Computed values

Q: What does TM give for rhombohedral KPrS2 (No. 166)?
A: The magnetic moment is 0.5 μB/atom.

Q: What does HSE give for tetragonal SrCu2SiS4 (No. 112)?
A: The calculated band gap is 2.0 eV.
Measurements on SrCu2SiS4 (trigonal) find a band gap of 3.04 eV.

Q: What does r²SCAN give for tetragonal MgAg2SiTe4 (No. 121) (-1% uniaxial strain along [110])?
A: The hole mass (harmonic mean over directions) is 0.288 m_e, the energy relative to the unstrained cell is 0.421 meV/atom and the uniaxial stress, positive in tension is -0.419 GPa.

Q: What does DD-r²SCANH give for monoclinic RbCN (No. 9) (at 0.5 GPa)?
A: The calculated band gap is 9.9 eV.

Task: estimate the PBEsol+D3(BJ) result for monoclinic Bi2Te3 (No. 12).
Answer: calculated band gap 0.3 eV
As measured, Bi2Te3 (rhombohedral) has a band gap of 0.15 eV (approximate).

Task: estimate the r²SCAN+rVV10 result for In3AlNP3 (Amm2) (on the lattice of Ga3AlNP3) (remark: doubtful: the gap is so narrow that the bands may be crossed or inverted).
Answer: calculated band gap 0.1 eV

Q: What does GGA-PBEsol give for cubic Nb6MnTl (No. 200)?
A: The Poisson's ratio (Hill average) is 0.319, the longitudinal speed of sound in a polycrystal is 5.454 km/s, the transverse speed of sound in a polycrystal is 2.810 km/s and the elastic Debye temperature is 363.3 K.

Q: What does r²SCAN give for orthorhombic MgGa2O4 (No. 62) (+2.25% shear strain between [100] and [010]) (remark: doubtful)?
A: The hole mass (harmonic mean over directions) is 2.638 m_e.

Task: estimate the PET-OMat-S (machine-learned potential) result for orthorhombic B3AlSb3As (No. 25).
Answer: shear modulus (Hill average) 55.92 GPa, Young's modulus (Hill average) 137.4 GPa, Poisson's ratio (Hill average) 0.229, Vickers hardness (empirical estimate) 8.444 GPa, longitudinal speed of sound in a polycrystal 5.505 km/s and transverse speed of sound in a polycrystal 3.265 km/s

Q: What does r²SCAN give for hexagonal Gd2O3 (+1.5% biaxial strain in the (10-10) plane)?
A: The volume is 14 Å³/atom.
In experiments on unstrained Gd2O3 (Ia-3), the volume is 15.80 Å³/atom (293 K, diffraction).

Task: estimate the TM result for rhombohedral MnCr2SnSe6 (No. 146) (remark: doubtful: it includes the strain energy of another functional's geometry).
Answer: formation energy -0.5 eV/atom

Q: What does HSE give for tetragonal Ru2AgNiAl4 (No. 99)?
A: The calculated band gap is 0.0 eV.

Task: estimate the r²SCAN result for Ba4Zn2PNAs2 (Pm).
Answer: calculated band gap 0.8 eV

Q: What does rev-vdW-DF2 give for Hf3Br2Cl4 (P3m1)?
A: The hole mass (harmonic mean over directions) is 0.548 m_e.

Q: What does HSE06+D3(BJ) give for monoclinic Mo2Se3Te (No. 8) (remark: doubtful: it includes the strain energy of another functional's geometry)?
A: The energy relative to the Pm order is 37.15 meV/atom.

Task: estimate the GGA-PBEsol result for Cu3AsSe3 (R3c).
Answer: volume 19 Å³/atom

Task: estimate the OFR2 result for orthorhombic PtPdNiGa (No. 47).
Answer: magnetic moment 0.2 μB/atom

Q: What does MACE-MPA-0+D3(BJ) (machine-learned potential) give for Ruddlesden–Popper Sr3Ti2O7 (No. 139) (+0.75% biaxial strain in the (100) plane)?
A: The energy relative to the unstrained cell is 1.335 meV/atom and the mean in-plane stress, positive in tension is 2.157 GPa.

Q: What does GGA-PBEsol give for ZnAl4As4S (R3m)?
A: The lowest optical phonon at the zone centre (negative if imaginary) is 49.49 cm⁻¹, the mean electronic relative permittivity is 8.849 and the long-wavelength refractive index (mean over directions) is 2.975.

Q: What does HSE give for TaTiCo3Cu (R3m) (remark: doubtful: the cells may be in different spin or electronic states, so their differences needn't come from the stated change)?
A: The volume is 12 Å³/atom.

Task: estimate the WC result for cubic Re3Si (No. 223).
Answer: formation energy 0.2 eV/atom
When Re3Si (phase not stated) is measured, the formation enthalpy is -51.7 kJ/mol (298 K).

Task: estimate the r²SCAN result for H2V2O5 (C2/m).
Answer: lattice constant a 11.98 Å, lattice constant b 2.877 Å, lattice constant c 4.839 Å, density 3.674 g/cm³, mean distance to the nearest neighbour 1.383 Å and β of the conventional cell 94.75 °
Measurements on H2V2O5 (C2/m) find a = 12.208, b = 2.997, c = 4.84 Å (nanostructure, powder X-ray diffraction, on the paper's own axes).

Task: estimate the PET-OMat-S (machine-learned potential) result for tetragonal Hf8Ru3Au (No. 123).
Answer: volume 19 Å³/atom

Task: estimate the LAK result for tetragonal TaPt6Sn (No. 123) (-1.5% biaxial strain in the (001) plane).
Answer: density of states within about 0.2 eV of the Fermi level 0.482 states/eV per atom

Task: estimate the MACE-MPA-0 (machine-learned potential) result for tetragonal LaSmBiO2 (No. 123).
Answer: volume 23 Å³/atom

Task: estimate the DFT-LDA result for orthorhombic HfCoGe (No. 62).
Answer: density of states within about 0.4 eV of the Fermi level 0.697 states/eV per atom

Task: estimate the GGA-PBEsol result for tetragonal SrAuSn3 (No. 107).
Answer: volume 27 Å³/atom

Task: estimate the HSE result for trigonal Zr3TiC2Pb2 (No. 156) (remark: without LO-TO splitting).
Answer: highest zone-center phonon 590 cm-1

Q: What does vdW-DF-C09 give for orthorhombic Ga2Al2B3N7 (No. 44)?
A: The electron effective mass is 0.60 m_e.

Q: What does r²SCAN give for NiTi (P-3) (+2% biaxial strain in the (0001) plane)?
A: The lattice constant a is 7.357 Å, the lattice constant c is 5.184 Å, the density is 6.553 g/cm³, the mean distance to the nearest neighbour is 2.483 Å, the shortest distance from Ni to its first shell of neighbours is 2.404 Å and the longest distance from Ni to its first shell of neighbours is 3.054 Å.
Measurements on unstrained NiTi (phase not stated) find a density of 6.45 g/cm³ (55-Nitinol, near-equiatomic). Measurements on unstrained NiTi (P-3) find a = 7.341, c = 5.27 Å (diffraction).

Q: What does SevenNet-l3i5 (machine-learned potential) give for orthorhombic Co2PtNi4 (No. 44)?
A: The lowest optical phonon at the zone centre (negative if imaginary) is 73.31 cm⁻¹.

Q: What does GGA-PBEsol give for cubic MnAu2Sn (No. 225) (-0.75% uniaxial strain along [111])?
A: The lattice constant a is 6.591 Å, the density is 13.16 g/cm³, the mean distance to the nearest neighbour is 2.831 Å, the shortest distance from Mn to its first shell of neighbours is 2.828 Å, the longest distance from Mn to its first shell of neighbours is 2.863 Å and the mean transverse strain is 0.278 %.